DFT results

tetragonal Al2Cu (space group P4/mmm) by DFT (PBEsol) -> mean atomic volume 15.9 Å3/atom; vs experiment: Al2Cu (I4/mcm): volume = 14.96 Å³/atom (diffraction)
rhombohedral ZnSiO3 (space group R32) by DFT (PBEsol) (remark: doubtful: it includes the strain energy of another functional's geometry) -> enthalpy of formation -2.23 eV atom⁻¹; vs experiment: ZnSiO3 (orthorhombic, Pbca): formation enthalpy = -1232 kJ/mol
trigonal GaAl5P3As3 (space group P3m1), biaxial ε_∥ = -2%, (0001) plane by r2SCAN meta-GGA -> strain along the (0001) plane normal 0.999 %
tetragonal CdZn2PAs (space group P4mm), in the PbZn2PAs lattice by DFT (PBE) -> DOS near E_F (about ±0.2 eV) 0.262 states/eV per atom
orthorhombic ordered Ta1.5Nb0.5O5 (space group Amm2), biaxial ε_∥ = -3.6%, (001) plane by DFT (PBEsol) -> effective mass of electrons 1.25 m0
orthorhombic ordered Ge0.5Si0.5O2 (space group Cmmm) by AM05 -> mean atomic volume 8.8 Å3/atom
trigonal Sc2InN3 (space group P-3m1) by DFT (PBEsol) -> Hill-averaged shear modulus G_H 126.0 GPa, Hill-averaged Young's modulus 312.2 GPa, elastic tensor component C11 398.2 GPa, elastic tensor component C12 109.4 GPa, elastic tensor component C13 99.32 GPa
orthorhombic Al3N2P (space group Imm2) by DFT (PBE) -> compression modulus 139 GPa
cubic ordered Mg0.75Cd0.25S (space group P-43m) by SevenNet-l3i5 (machine-learned potential) -> mean atomic volume 23.8 Å3/atom
monoclinic SbAsF6 (space group Pm), under +3.6% shear between [100] and [010] by PBE+D3(BJ) (remark: doubtful) -> maximum first-shell F–neighbour separation r_max 2.007 Å
monoclinic Al8C3Si3 (space group Cm), biaxial ε_∥ = +2%, (001) plane by DFT (PBE) -> mean atomic volume 16.4 Å3/atom
trigonal CdHg2SeTe2 (space group P3m1) by Stillinger-Weber (force field) -> min. optical phonon freq. at Γ (imag. as negative) 34.36 cm-1
Zn3Bi2S2Cl8 (space group C2/m) by DFT-LDA -> min. optical phonon freq. at Γ (imag. as negative) -29.59 cm-1
TaN (space group P-62m), -0.75% biaxial strain in the (10-10) plane by DFT (PBEsol) -> calculated energy gap 0.00 eV; vs experiment: unstrained TaN (ε, hexagonal, P-62m): band gap = 0 eV (a metal, no gap)
trigonal Hf3Mo2WC3N3 (space group P31m) by MACE-MPA-0 (machine-learned potential) -> mean atomic volume 11.3 Å3/atom
monoclinic SrPSe3 (space group P21/c), biaxial ε_∥ = -1.5%, (001) plane by HSE06@PBE -> calculated minimum vertical band gap 3.092 eV
Ni2CuAl3 (space group Pm), +0.75% biaxial strain in the (100) plane by EAM (force field) (remark: doubtful: it relaxed to a cell whose proportions differ from the given one's by over 8%) -> mean atomic volume 14.2 Å3/atom
Rb3CrF6 (space group I4/mmm) by DFT (PBE) -> maximum site-projected spin moment 2.703 μ_B
rhombohedral Ge2BiSb3Te8 (space group R3m) by PET-OMAD-S (machine-learned potential) (remark: doubtful: it includes the strain energy of another functional's geometry) -> enthalpy of formation -0.12 eV atom⁻¹
natroxalate (NaCO2), [010] axis strained uniaxially by -0.5% by HSE06@PBE -> calculated minimum vertical band gap 5.277 eV
Pt3Fe (space group C2/m) by PET-OMat-S (machine-learned potential) (remark: not the ground state) -> enthalpy of formation -0.15 eV atom⁻¹; vs experiment: Pt3Fe (Pm-3m): formation enthalpy = -82.78 kJ/mol (high-temperature direct synthesis calorimetry)
wurtzite GaN (space group P63mc) by DFT (PBEsol) -> enthalpy of formation -0.61 eV atom⁻¹; vs experiment: formation enthalpy = -160 kJ/mol (298 K, thermochemical tables)
SnMoS2Se2, atomically thin sheet by DFT-LDA -> E_vac − E_F 5.60 eV
InGa3Te2Se2 (space group P3m1), +2% biaxial strain in the (0001) plane by PBE+D3(BJ) -> cell parameter a 4.077 Å, c-axis lattice parameter 16.12 Å, calculated density 5.274 g/cc, average nearest-neighbour interatomic distance 2.593 Å, shortest Ga–neighbor distance in the first coordination shell 2.453 Å, maximum first-shell Ga–neighbour separation r_max 2.682 Å